Calculated properties

[r2SCAN meta-GGA] Sc2TcNi (space group P4/mmm): density = 6.29 g/cm³, energy above competing phases = 62 meV/atom, cohesive energy = 5.05 eV/atom, states at Fermi level = 0.85 per eV per atom
[the Bethe-Salpeter equation (on r²SCAN's bands)] radium bromide RaBr₂ (space group Fm-3m), gap: G0W0: binding energy of the lowest singlet exciton by the Bethe-Salpeter equation = 0.553 eV, height of the first bright exciton above the lowest singlet = 0.000 meV, separation of the lowest singlet from the first that isn't dark = 0.000 meV, total oscillator strength of the first bright exciton = 7.69 per nm³, best-polarised oscillator strength of the first bright exciton = 7.7 per nm³, height of the lowest singlet exciton above the lowest triplet = 106.8 meV
[phonons alone in r²SCAN, at 300 K] ScTi3Mo2C6 (space group R-3m): mean free path of electrons at 300 K in r2SCAN = 3.6 nm
[r2SCAN meta-GGA] Pt-Cu compound Pt₂Cu (space group P6₃/mmc): shear modulus = 79 GPa, Young's modulus = 212 GPa
[r2SCAN meta-GGA] Mo₈NO₁₅ (space group P1): bulk modulus = 260 GPa
[r2SCAN meta-GGA] platinum germanide PtGe₂ (space group Fm-3m), wavelength: 830, thickness: 10: yellowness b* = -4, chroma C* = 4, share of sunlight that a flat surface absorbs = 39 %, transmittance of daylight through a film 10 nm thick = 20 %, width of the hyperbolic range of photon energy = 0.00 eV, contrast of the reflectance between polarisations at 830 nm = 0 points
[HSE06 hybrid DFT] thallium mercury sulfide Tl₂HgS₄ (space group P2₁2₁2₁): computed band gap = 1.27 eV
[r2SCAN meta-GGA] Sr8Ni7H24 (space group Pm-3m): width of the clear window above the lowest plasmon = 0.00 eV, width of the hyperbolic range of photon energy = 0.00 eV, chroma C* = 20, lightness L* = 43, redness a* = 19, yellowness b* = -5
[HSE06 hybrid DFT] platinum tin oxide Pt₃SnO₈ (space group R-3m): formation energy = -0.70 eV per atom
[r2SCAN meta-GGA] C₉MgSi₉ (space group P3m1), temperature: 300: lattice thermal conductivity along c at 300 K by the Boltzmann equation in r2SCAN = 45.15 W/(m K)
[r2SCAN meta-GGA] beryllium vanadium oxide Be₃V₂O₈ (space group P-4): shear modulus = 50 GPa, Young's modulus = 125 GPa
[r2SCAN meta-GGA] calcium palladium oxide CaPd₃O₆ (space group Cmmm), temperature: 300: lattice thermal conductivity along c at 300 K by the Boltzmann equation in r2SCAN = 47.03 W/(m K), rise in the lattice thermal conductivity in r2SCAN at 300 K with one isotope of each element = 4.9 %
[Boltzmann equation in r²SCAN+rVV10] SbSiTe3 (space group R-3), temperature: 300: mean lattice thermal conductivity at 300 K by the Boltzmann equation in r2SCAN = 2.14 W/(m K), lattice thermal conductivity in its worst direction at 300 K by the Boltzmann equation in r2SCAN = 0.88 W/(m K), ratio of the lattice thermal conductivity in r2SCAN with dispersion forces at 300 K in the best direction to that in the worst = 3.2, mean width of the phonons, as a share of their frequency, in r2SCAN with dispersion forces at 300 K = 1.6 %, share of the lattice thermal conductivity that is tunnelling between modes at 300 K by the Boltzmann equation in r2SCAN = 5.00 % [experimental value: thermal conductivity 1 W/(m K) (polycrystal, 310 K, less the electrons' part)]
[DFT (PBEsol)] rhodium palladium cadmium silicide Rh₄Pd₆CdSi₅ (space group Pm), (001)-oriented surface: surface energy = 1.59 J/m²
[r²SCAN+rVV10] tin bismuth antimonide SnBi₂Sb₂ (space group R-3m): net magnetic moment = 0.00 μB per atom
[r2SCAN meta-GGA] PdCd (space group P4/mmm), spin-orbit: if heavy: resistivity at 300 K of a square wire 8 nm wide in r2SCAN, with any correction for spin-orbit coupling = 13.4 μΩ cm
[r2SCAN meta-GGA] Nb6IrSi (space group Pmna): density = 9.62 g/cm³, energy above competing phases = 41 meV/atom, cohesive energy = 6.75 eV/atom, states at Fermi level = 0.72 per eV per atom
[r²SCAN+rVV10] Cs₄SSe₃Te₂ (space group Pm): formation energy = -1.02 eV per atom
[HSEsol] CsCuS₄TiZn (space group P2): computed least direct gap = 2.46 eV, computed band gap with spin-orbit coupling = 2.01 eV, density = 3.37 g/cm³, energy above competing phases = 82 meV/atom
[r²SCAN+rVV10] GeN₃Ti₄ (space group P6₃/mmc): net magnetic moment = 0.00 μB per atom
[DFT (PBEsol)] strontium aluminum rhodium oxide Sr₂AlRhO₆ (space group Fm-3m) (remark: the magnetic order is undecided): largest atomic moment = 0.49 μB, magnetisation = 0.00 T, size of the spin polarisation at Fermi level = 0.00 %, lead of parallel spins over the best other order = -5 meV per magnetic atom
[DFT (PBEsol)] titanium vanadium carbide Ti₂VC₃ (space group P6₃/mmc): formation energy = -0.76 eV per atom
[r²SCAN, from the Fermi surface] hafnium aluminum boride HfAlB₄ (space group P6/mmm): mean plasma frequency = 5.78 eV
[Boltzmann equation in r²SCAN+rVV10] ordered W₀.₅Mo₀.₅S₂ (space group Pmma), temperature: 300: mean lattice thermal conductivity in r2SCAN with dispersion forces at 300 K = 59.8 W/(m K), lattice thermal conductivity in its worst direction at 300 K by the Boltzmann equation in r2SCAN = 3.09 W/(m K), ratio of the best direction's lattice thermal conductivity to the worst's at 300 K by the Boltzmann equation in r2SCAN = 32.94, mean width of the phonons, as a share of their frequency, at 300 K by the Boltzmann equation in r2SCAN = 0.20 %, share of the lattice thermal conductivity that is tunnelling between modes at 300 K by the Boltzmann equation in r2SCAN = 0.00 %
[r²SCAN+U] AlB₂CrO₆ (space group R-3), temperature: 300 (remark: without scattering by spins): lattice thermal conductivity in its best direction at 300 K by the Boltzmann equation in r2SCAN+U = 43.05 W/(m K), mean lattice thermal conductivity with one isotope of each element at 300 K by the Boltzmann equation in r2SCAN+U = 41.80 W/(m K), lattice thermal conductivity along a at 300 K by the Boltzmann equation in r2SCAN+U = 43.05 W/(m K), lattice thermal conductivity along b at 300 K by the Boltzmann equation in r2SCAN+U = 43.05 W/(m K), lattice thermal conductivity along c at 300 K by the Boltzmann equation in r2SCAN+U = 37.07 W/(m K)
[r²SCAN+rVV10] cadmium tungsten nitride CdWN₂ (space group P6₃mc), spin-unpolarized: volume = 11.9 Å³ per atom
[r²SCAN+U, an upper bound] tetragonal perovskite TiSnO3 (space group P4mm): depth of the polar well = 114.6 meV per atom, barrier to reversing the polarisation = 114.6 meV per atom
[Eliashberg theory (on r²SCAN's linear response, with PBEsol's spin-orbit correction)] Ac-Pb compound AcPb₃ (space group Pm-3m), spin-orbit: if heavy: coherence length without defects in r2SCAN, with any correction for spin-orbit coupling = 36 nm, spread of the superconducting gap over the Fermi surface in r2SCAN, with any correction for spin-orbit coupling = 17 %, product of λ and the phonons' mean square energy in r2SCAN, with any correction for spin-orbit coupling = 61 meV²
[r²SCAN+rVV10] rock-salt PoSr: volume = 39.5 Å³ per atom [experimental value: volume 39.23 Å³/atom (diffraction)]
[r2SCAN meta-GGA] calcium yttrium carbide Ca₂YC₆ (space group I4/mmm): least plasma energy over polarisations = 2.25 eV, ratio of the second-greatest to the greatest of the three principal plasma energies = 1, share of sunlight that a flat surface absorbs = 52 %, transmittance of daylight through a film 10 nm thick = 91 %, plasmonic quality −ε1/ε2 at 633 nm = 0.49, reflectance at 633 nm = 24 %
[r2SCAN meta-GGA] MgRhIn (space group P-62m), (30-32) surface: work function = 4.09 eV
[r2SCAN meta-GGA] beryllium scandium sulfide BeSc₂S₄ (space group Fd-3m), (100)-oriented surface: surface energy = 0.69 J/m²